Formula & Symmetry & Case & Theory & Remark & Result & experimental value \\
\hline
BeSO4 & R32, rhombohedral & - & HSE06 & - & computed smallest direct band-gap energy Eg,dir 8.39 eV & - \\
Cs3HI2 & Amm2, orthorhombic & - & r²SCAN+rVV10 & or more & maximum eigenvalue of the hole effective-mass tensor 50 m₀ & - \\
PdTi15Sn4O40 & P-1 & (110) surface & r2SCAN & - & specific surface energy 1.08 J/m2 & - \\
Y2HfN3 & R-3m & - & r2SCAN & - & G 146 GPa; Young's modulus 353 GPa & - \\
Sr3AlO4F & I4/mcm & face: (0 0 1) & a learned potential, on slabs that it relaxed and DFT didn't & - & weighted surface energy ⟨γ⟩ from the Wulff construction (slabs optimised with an ML potential, not with DFT) 1.03 J/m2; percentage area of the dominant form in the equilibrium habit, from slabs optimised with a machine-learned interatomic potential and not DFT 66 %; equilibrium crystal shape (ECS) flatness (slabs relaxed by ML potential, not DFT) 1; elongation of the Wulff construction from slabs optimized with a machine learning interatomic potential but not with DFT 1.19; Wulff shape sphericity (MLIP-relaxed slabs, no DFT relaxation) 0.91; Wulff area fraction of {001} from slabs relaxed with a machine-learned potential and not with DFT 0.00 % & - \\
BeSi4O9 & C2 & - & HSE06 & - & E_form -2.90 eV per atom & - \\
AlNaI4 & Pnma, orthorhombic & - & r²SCAN+rVV10 & - & mass density 3.90 g cm⁻³; decomposition energy (negative if stable) -29 meV/atom; cohesive energy per atom 2.79 eV per atom & - \\
Mg24HgZn7O32 & P4/mmm & - & HSE06 & - & computed electronic band gap 3.74 eV & - \\
Sn2Th2Sr3As6 & R-3m, rhombohedral & - & r²SCAN+rVV10 & - & mass density 6.31 g cm⁻³; decomposition energy (negative if stable) 1 meV/atom; cohesive energy per atom 4.61 eV per atom & - \\
Al5Tl3O12 & Ia-3d, cubic & - & r2SCAN & - & magnetization M 0.00 Bohr magnetons per atom & - \\
Y2GeO5 & C2/c, monoclinic & - & HSE06 & - & magnetization M 0.00 Bohr magnetons per atom & - \\
Al2CuO4 & Imma, orthorhombic & - & r²SCAN+U & - & volume 9.4 Å³/atom & Al2CuO4 (Fd-3m): volume = 9.40 Å³/atom (diffraction) \\
Sn2Sc8BaTe8 & Pmma, orthorhombic & - & r2SCAN & - & mass density 5.22 g cm⁻³; decomposition energy (negative if stable) 35 meV/atom; cohesive energy per atom 4.41 eV per atom; electronic density of states at the Fermi level N(EF) 0.38 per eV per atom & - \\
TiW3 & Immm & (114) surface & r2SCAN & - & specific surface energy 3.40 J/m2 & - \\
AlRuFeV & P4/nmm, tetragonal & (100) surface plane, spin-unpolarized & r2SCAN & - & electron work function 4.75 eV & - \\
FeMg3O4 & I4/mmm, tetragonal & - & r²SCAN+U & - & largest atomic magnetic moment 3.43 Bohr magnetons; saturation magnetization 0.00 T; magnetic energy difference ΔE = E_other − EFM (lowest-energy other order) -55 meV per magnetic atom & - \\